SrVF5 (P21/c): theory against experiment

Volume: calculated: r2SCAN+U 13.4 Å³/atom | experiment: 13.46 Å³/atom (diffraction)